Formula	Space group	System	Functional	Result	experimental value
TaVSe5	Pm	-	PBE+D3(BJ)	lattice parameter a 6.317 Å; lattice parameter b 3.760 Å; c-axis length 7.579 Å; density ρ 5.848 g/cm^3; mean nearest-neighbour distance 2.384 Å; lattice parameter β (conventional cell) 98.62 degrees	-
MoReS₃Se	P3m1	ε_[11̄00] = +3%, uniaxial	PBE+D3(BJ)	lattice parameter a 3.206 Å; c-axis length 12.20 Å; density ρ 7.104 g/cm^3; mean nearest-neighbour distance 2.415 Å; min. Re–1NN distance 2.360 Å; maximum first-shell Re–neighbour separation r_max 2.588 Å	-
1T-NbSe2	P-3m1	-2% biaxial strain in the (0001) plane	PBE+D3(BJ)	lattice parameter a 3.358 Å; c-axis length 6.174 Å; density ρ 6.909 g/cm^3; mean nearest-neighbour distance 2.585 Å; min. Nb–1NN distance 2.585 Å; maximum first-shell Nb–neighbour separation r_max 2.585 Å	unstrained NbSe2 (1T, P-3m1): a = 3.53, c = 6.29 Å; unstrained NbSe2 (hexagonal, P63/mmc): density = 6.3 g/cm³ (298 K)
PbSiGe₂	P3m1	(0001)-plane biaxial strain: +1.5%	PBE	lattice parameter a 4.262 Å; c-axis length 7.037 Å; density ρ 5.709 g/cm^3; mean nearest-neighbour distance 2.531 Å; min. Pb–1NN distance 2.700 Å; maximum first-shell Pb–neighbour separation r_max 2.785 Å	-
CaZnSn₂	P4/mmm	-	PBE	lattice parameter a 4.636 Å; c-axis length 4.570 Å; density ρ 5.797 g/cm^3; mean nearest-neighbour distance 3.255 Å	-
Cd4Ca4As3PCl4	P-6m2	-0.5% biaxial strain in the (0001) plane	PBE	lattice parameter a 9.332 Å; c-axis length 6.068 Å; density ρ 3.656 g/cm^3; mean nearest-neighbour distance 2.677 Å; min. P–1NN distance 2.626 Å; maximum first-shell P–neighbour separation r_max 2.626 Å	-
CrTaSe4	-	sheet, +0.8% uniaxial strain along a shortest lattice vector	PBEsol	lattice parameter a 3.473 Å; lattice parameter b 5.856 Å; mean nearest-neighbour distance 2.497 Å; vertical height h between the lowest and highest atoms 3.204 Å; min. Ta–1NN distance 2.550 Å; maximum first-shell Ta–neighbour separation r_max 2.577 Å	-
HfZr₂CN₂	P3m1	(112̄0)-plane biaxial strain: -3%	PBE	lattice parameter a 3.211 Å; c-axis length 7.745 Å; density ρ 9.405 g/cm^3; mean nearest-neighbour distance 2.230 Å; min. Hf–1NN distance 2.226 Å; maximum first-shell Hf–neighbour separation r_max 2.313 Å	-
tetradymite-type Sb₂SeTe₂	-	ε_[112̄0] = +1.5%, uniaxial	PBE+D3(BJ)	lattice parameter a 4.194 Å; c-axis length 29.16 Å; density ρ 6.422 g/cm^3; mean nearest-neighbour distance 2.985 Å; min. Te–1NN distance 2.983 Å; maximum first-shell Te–neighbour separation r_max 2.992 Å	unstrained Sb2SeTe2 (rhombohedral tetradymite, R-3m): a = 4.178, c = 29.896 Å (300 K, hexagonal setting, powder XRD)
Bi₂Se	P3̄m1	ε_[112̄0] = +2.4%, uniaxial	PBE+D3(BJ)	lattice parameter a 4.170 Å; c-axis length 23.89 Å; density ρ 9.029 g/cm^3; mean nearest-neighbour distance 3.019 Å; min. Se–1NN distance 2.934 Å; maximum first-shell Se–neighbour separation r_max 3.244 Å	-
WMoS2Se2	P3m1	-	PBE+D3(BJ)	lattice parameter a 3.214 Å; c-axis length 12.40 Å; density ρ 7.512 g/cm^3; mean nearest-neighbour distance 2.448 Å; min. S–1NN distance 2.404 Å; maximum first-shell S–neighbour separation r_max 2.412 Å	-
ordered Ga₀.₅Al₀.₅P	P3m1	-	PBEsol	lattice parameter a 3.847 Å; c-axis length 6.333 Å; density ρ 3.245 g/cm^3; mean nearest-neighbour distance 2.359 Å	-
In2Si2O7	C2/m	+2% biaxial strain in the (001) plane	PBEsol	lattice parameter a 6.766 Å; lattice parameter b 8.832 Å; c-axis length 4.642 Å; density ρ 4.896 g/cm^3; mean nearest-neighbour distance 1.729 Å; min. Si–1NN distance 1.625 Å	In2Si2O7 (C2/m): a = 6.626, b = 8.604, c = 4.707 Å (single crystal, 300 K, single-crystal X-ray diffraction, on the paper's own axes); unstrained In2Si2O7 (C2/m): density = 5112 kg/m³
Pb₂TiZrO₆	P4/mmm	-	PBE	lattice parameter a 4.101 Å; c-axis length 8.114 Å; density ρ 7.903 g/cm^3; mean nearest-neighbour distance 2.163 Å	-
HfGe₂NbO₈	C222	-	PBE	lattice parameter a 5.505 Å; lattice parameter b 10.20 Å; c-axis length 5.504 Å; density ρ 5.853 g/cm^3; mean nearest-neighbour distance 1.985 Å; min. O–1NN distance 1.964 Å	-
Mg₂Cr₂Nb₂O₉	C2	-	PBE+U	lattice parameter a 9.186 Å; lattice parameter b 5.252 Å; c-axis length 14.41 Å; lattice parameter β (conventional cell) 90.40 degrees	-
Ti5CN4	R-3m	-2% biaxial strain in the (11-20) plane	PBEsol	lattice parameter a 2.951 Å; c-axis length 35.88 Å; density ρ 5.567 g/cm^3; mean nearest-neighbour distance 2.066 Å; min. C–1NN distance 2.075 Å; maximum first-shell C–neighbour separation r_max 2.105 Å	-
TaNbP2	Cm	at 6 GPa	PBE	lattice parameter a 11.76 Å; lattice parameter b 3.309 Å; c-axis length 6.636 Å; density ρ 9.006 g/cm^3; mean nearest-neighbour distance 2.513 Å; min. Nb–1NN distance 2.510 Å	-
PTeAsSe2	-	sheet	PBE	lattice parameter a 3.786 Å; lattice parameter b 9.914 Å; mean nearest-neighbour distance 2.509 Å; vertical height h between the lowest and highest atoms 5.562 Å; min. Te–1NN distance 2.643 Å; maximum first-shell Te–neighbour separation r_max 2.802 Å	-
MgGd₂PtO₆	P2₁/c	-	PBE+U	lattice parameter a 5.416 Å; lattice parameter b 5.744 Å; c-axis length 9.452 Å; lattice parameter β (conventional cell) 124.5 degrees	-
Sn2PbSi	R3m	+2% uniaxial strain along [0001]	r²SCAN	lattice parameter a 4.506 Å; c-axis length 22.60 Å; density ρ 5.925 g/cm^3; mean nearest-neighbour distance 2.701 Å; min. Pb–1NN distance 2.746 Å; maximum first-shell Pb–neighbour separation r_max 2.957 Å	-
Ti₂W₅	Fmmm	-	PBEsol	lattice parameter a 3.144 Å; lattice parameter b 4.485 Å; c-axis length 31.13 Å; density ρ 15.36 g/cm^3; mean nearest-neighbour distance 2.714 Å; min. W–1NN distance 2.713 Å	-
Ni₃Zn₂Al	P4/mmm	ε_[110] = -1.2%, uniaxial	PBE	lattice parameter a 2.756 Å; c-axis length 9.563 Å; density ρ 7.631 g/cm^3; mean nearest-neighbour distance 2.496 Å; min. Al–1NN distance 2.472 Å; maximum first-shell Al–neighbour separation r_max 2.756 Å	-
CuSn₃O₄	Fmm2	-	rev-vdW-DF2	lattice parameter a 7.637 Å; lattice parameter b 7.657 Å; c-axis length 9.547 Å; density ρ 5.755 g/cm^3; mean nearest-neighbour distance 2.060 Å	-
Li₈HfO₆	R3̄	at 9 GPa	PBEsol	lattice parameter a 5.303 Å; c-axis length 15.00 Å; density ρ 4.501 g/cm^3; mean nearest-neighbour distance 1.873 Å; min. Li–1NN distance 1.818 Å; maximum first-shell Li–neighbour separation r_max 2.538 Å	-
MoAsBr	R3m	at 1 GPa	PBE+D3(BJ)	lattice parameter a 3.248 Å; c-axis length 19.11 Å; density ρ 7.155 g/cm^3; mean nearest-neighbour distance 2.560 Å; min. Br–1NN distance 2.585 Å; maximum first-shell Br–neighbour separation r_max 2.585 Å	-
TmAgGe	P6̄2m	(0001)-plane biaxial strain: -1.5%	LDA	lattice parameter a 6.800 Å; c-axis length 4.246 Å; density ρ 10.24 g/cm^3; mean nearest-neighbour distance 2.720 Å; min. Ge–1NN distance 2.624 Å; maximum first-shell Ge–neighbour separation r_max 2.936 Å	unstrained TmAgGe (hexagonal AlNiZr-type (ordered Fe2P), P-62m): a = 7.05, c = 4.14 Å (300 K, powder X-ray diffraction)
GeBi₂S₂Te₂	I4̄m2	-	PBE	lattice parameter a 6.015 Å; c-axis length 11.11 Å; density ρ 6.694 g/cm^3; mean nearest-neighbour distance 2.861 Å; min. Bi–1NN distance 2.849 Å; maximum first-shell Bi–neighbour separation r_max 3.145 Å	-
Sn3S4Se2	P3m1	-	PBE+D3(BJ)	lattice parameter a 3.721 Å; c-axis length 17.58 Å; density ρ 5.061 g/cm^3; mean nearest-neighbour distance 2.619 Å; min. S–1NN distance 2.593 Å; maximum first-shell S–neighbour separation r_max 2.603 Å	-
Ba₄SbNbS₈	C2/m	ε_[010] = +2.4%, uniaxial	PBE	lattice parameter a 16.51 Å; lattice parameter b 5.082 Å; c-axis length 10.00 Å; density ρ 4.244 g/cm^3; mean lateral strain ε_lat -0.496 %	-
Ti₂NiCu	P2₁/m	ε_[001] = +0.75%, uniaxial	LDA	lattice parameter a 6.036 Å; lattice parameter b 3.006 Å; c-axis length 6.470 Å; density ρ 6.946 g/cm^3; mean nearest-neighbour distance 2.474 Å; min. Cu–1NN distance 2.491 Å	-
AuVF6	P42/mcm	-	PBE+U	lattice parameter a 4.923 Å; c-axis length 9.404 Å	-